{"formula": "RbHg2", "sg": "Imma", "case": "(100) surface, 8.0 Å film", "xc": "DFT-PBEsol", "WF [eV]": 2.8}
{"formula": "Ir3 O8 W1", "sg": "Immm", "case": "Ta(Ir) (site 1 of 2), sublattice concentration 1/6", "xc": "DFT-PBE", "ΔE_sub [eV]": -5.9}
{"formula": "rutile SnO2", "sg": "P42/mnm", "case": "N substituting for O, 1 in 16", "xc": "DFT (LDA)", "remark": "doubtful: it includes the strain energy of another functional's geometry", "ΔE_sub [eV]": 4.4}
{"formula": "Ag3 Cu3 Sn2", "sg": "Pm", "xc": "MACE-MPA-0 (machine-learned potential)", "shear modulus (VRH average) [GPa]": 16.17, "Young's modulus (Voigt–Reuss–Hill average) [GPa]": 45.15, "Poisson's ratio νH in the Hill approximation": 0.396}
{"formula": "SrHfBi6", "sg": "P4/mmm", "xc": "PET-OMat-S (machine-learned potential)", "elastic constant C44 [GPa]": 12.46}
{"formula": "calcium dichloride", "sg": "Fm-3m", "experimental value": "CaCl2 (Pnnm): band gap 10.5 eV (single crystal, XPS and quantum yield)", "xc": "HSE06@PBE", "calculated band gap [eV]": 6.4}
{"formula": "Hf1 N3 Ti2", "sg": "I4/mmm", "case": "(110) surface plane, 6.5 Å thin film", "xc": "WC", "WF [eV]": 2.5}
{"formula": "ordered Mg0.8Zn0.2O", "sg": "Immm", "case": "(010) surface plane, 8.4 Å thin film", "xc": "DFT (r2SCAN)", "calculated lowest direct bandgap [eV]": 3.401}
{"formula": "In1 Mg4 Sb1", "sg": "R-3m", "case": "(11-20) surface plane, 7.1 Å thin film", "xc": "DFT-PBEsol", "avg. NN distance rNN [Å]": 2.884, "slab thickness between the outermost nuclei [Å]": 5.103, "closest atom–atom distance [Å]": 2.827}
{"formula": "O6 Sn1 Sr2 Ti1", "sg": "I4/m", "case": "Sb(Sn), sublattice concentration 1/4", "xc": "DFT-PBE", "remark": "doubtful", "ΔE_sub [eV]": 1.5}
{"formula": "In1 N3 Sc1 Y1", "sg": "Imm2", "case": "(010) surface plane, 9.5 Å thin film", "xc": "rVV10", "remark": "doubtful: it includes the strain energy of another functional's geometry", "surface energy [J/m2]": 1.1}
{"formula": "Ge6SnSi", "sg": "Pm", "xc": "DFT-PBE", "remark": "doubtful: it includes the strain energy of another functional's geometry", "formation energy from the elements [eV per atom]": 0.1}
{"formula": "GeSb2Te4", "sg": "R3m", "case": "sheet, 1 layer", "xc": "rev-vdW-DF2", "remark": "doubtful", "CBM depth below vacuum [eV]": 4.4}
{"formula": "Al1 As1 In2 P2", "sg": "P3m1", "case": "(11-20) surface plane, 6.2 Å thin film", "xc": "PET-OMat-S (machine-learned potential)", "surface energy [J/m2]": 0.6}
{"formula": "Co2 Fe2 Mn1", "sg": "Imm2", "case": "(010) surface plane, 3.5 Å thin film", "xc": "MEAM (force field)", "surface energy [J/m2]": 2.0}
{"formula": "La1 O8 Ta2 Y1", "sg": "C2", "case": "neutral Y(Ta) (site 1 of 2), 24-atom supercell, referenced to the pure elements", "xc": "DFT-PBEsol", "ΔEf [eV]": 4.0}
{"formula": "ordered In0.5Ga0.5S0.5Se0.5", "case": "Mg(In) in a sheet, sublattice concentration 1/9", "xc": "HSE06@PBE", "remark": "doubtful", "CBM depth below vacuum [eV]": 5.5}
{"formula": "Cu2In2SSe3", "sg": "C2", "xc": "DFT-PBE", "remark": "doubtful", "shear modulus (VRH average) [GPa]": 21.55, "Young's modulus (Voigt–Reuss–Hill average) [GPa]": 57.29, "Poisson's ratio νH in the Hill approximation": 0.329}
{"formula": "rock-salt lutetium monobismuthide", "sg": "Fm-3m", "case": "(001) surface plane, 9.3 Å thin film", "xc": "DFT-PBE", "remark": "doubtful", "electronic density of states near the Fermi level (within about 0.2 eV) [states/eV per atom]": 0.122}
{"formula": "zinc-blende cadmium(II) sulfide", "case": "neutral H(i), 32 atoms/cell", "experimental value": "undoped CdS (sphalerite, F-43m): band gap 2.42 eV (298 K)", "xc": "AM05", "calculated maximum bandgap in the neighbourhood of the Fermi energy [eV]": 1.252, "calculated highest occupied to lowest unoccupied eigenvalue gap [eV]": 0.000}
{"formula": "ordered Sn0.25Ge0.5Si0.25O2", "sg": "C2/m", "case": "Cl(O) (next to 2 Ge and 1 Si), with 12.5% chlorine", "xc": "PBE0", "calculated maximum bandgap in the neighbourhood of the Fermi energy [eV]": 1.740, "calculated highest occupied to lowest unoccupied eigenvalue gap [eV]": 0.000}
{"formula": "β-Mn2V2O7", "sg": "C2/m", "experimental value": "Mn2V2O7 (alpha, triclinic, P-1): ordered moment 5.19 μB (single crystal, for Mn, 4 K, single-crystal neutron diffraction refinement)", "xc": "r2SCAN+rVV10", "highest spin magnetic moment among all atomic sites [μB]": 3.972}
{"formula": "Cl2 N2 Nb1 Sb1", "sg": "R3m", "xc": "PBE+D3(BJ)", "shear modulus (VRH average) [GPa]": 16.78, "Young's modulus (Voigt–Reuss–Hill average) [GPa]": 44.74, "elastic constant C11 [GPa]": 102.6, "elastic constant C12 [GPa]": 44.27, "elastic constant C13 [GPa]": 29.38, "elastic constant C33 [GPa]": 41.86}
{"formula": "ordered Ba0.5Ca0.5WO4", "sg": "I-4", "xc": "DFT-PBEsol", "unit-cell edge length a [Å]": 5.442, "c lattice constant [Å]": 11.89, "ρ [g/cm^3]": 6.349, "avg. NN distance rNN [Å]": 1.918, "mean W–neighbor distance (4 nearest neighbors) [Å]": 1.787}